compound; symmetry; system; method; remark; result; expt.
GaCrWO6; Pbcn, No. 60; -; r2SCAN+U; -; magnetization M 0.00 Bohr magnetons per atom; -
Cs12Ag6F19; P-1, No. 2; -; DFT-r2SCAN; -; "ρ 5.03 g/cm³; ΔE vs. competing phases 25 meV atom⁻¹; atomization energy per atom 3.43 eV per atom"; -
Cs2PbF6; P-3m1; -; DFT-HSE06; -; heat of formation -2.50 eV per atom; -
Cs2LiLuF6; Fm-3m, No. 225; -; r2SCAN0; -; calculated electronic band gap 10.76 eV; -
LuHf2TaO8; P1, No. 1; -; DFT-r2SCAN; -; heat of formation -3.62 eV per atom; -
KIrTe2; R-3m; -; DFT-r2SCAN; -; magnetization M 0.00 Bohr magnetons per atom; -
Li2Cu3AlO6; C2/m, No. 12; -; DFT-r2SCAN; -; magnetization M 0.00 Bohr magnetons per atom; -
Bi2TeCl; R-3m; -; r2SCAN+rVV10; -; heat of formation -0.52 eV per atom; -
CoGe(BO3)2; R-3, No. 148; -; PBE+U; the magnetic order is undecided; "maximum on-site magnetic moment 2.63 μ_B; saturation magnetization 0.00 T; energy of the lowest non-ferromagnetic order relative to the ferromagnetic state 0.0 meV per magnetic atom"; -
LaHfSbO6; P312, No. 149; -; DFT-PBE; -; magnetization M 0.00 Bohr magnetons per atom; -
CoVF8; C2/c, No. 15; -; r2SCAN+U; -; heat of formation -2.52 eV per atom; -
Au2In2Ga; P63/mmc, No. 194; -; DFT-r2SCAN; -; bulk modulus 78 GPa; -
scheelite-type yttrium orthoarsenate; -; -; DFT-r2SCAN; -; heat of formation -2.61 eV per atom; -
Si5Te8I2Br2; P1, No. 1; anion: Te; r2SCAN+D4; -; reaction energy for hydrolysis to H2Te -0.99 eV per H₂O; -
CrVO4; Pna21; -; r2SCAN+U; -; mean atomic volume 9.7 Å3/atom; CrVO4 (Cmcm): volume = 11.38 Å³/atom (diffraction)
RbKO; R-3m; -; DFT-r2SCAN; -; electronic part of the relative permittivity at the r²SCAN level 3.09; -
YTh2H6; I4/mmm, No. 139; -; r2SCAN+rVV10; -; magnetization M 0.00 Bohr magnetons per atom; -
Y2Mn3Cu; P63/mmc; -; r2SCAN+rVV10; -; "ρ 6.00 g/cm³; atomization energy per atom 3.94 eV per atom; N(EF) 0.777 per eV per atom"; -
anti-Ruddlesden-Popper Ca4Sb2O; I4/mmm; -; BEEF-vdW; -; mean atomic volume 26.3 Å3/atom; volume = 25.53 Å³/atom (diffraction)
Ba2Os2Ir2B; Imm2; -; DFT-r2SCAN; -; "shear modulus μ 31 GPa; Young's modulus of elasticity 86 GPa"; -
CsBaRhH6; F-43m, No. 216; -; DFT-HSE06; -; calculated electronic band gap 4.02 eV; -
Cs2SrICl3; P4/nmm, No. 129; -; r2SCAN+rVV10; -; "ρ 3.41 g/cm³; ΔE vs. competing phases 37 meV atom⁻¹; atomization energy per atom 3.69 eV per atom"; -
Li17Mn7SeO25; Cm, No. 8; -; r2SCAN+U; the magnetic order is undecided; magnetization M 0.44 Bohr magnetons per atom; -
ThBe2C2; P-3m1; -; DFT-HSE06; -; calculated smallest direct gap 0.87 eV; -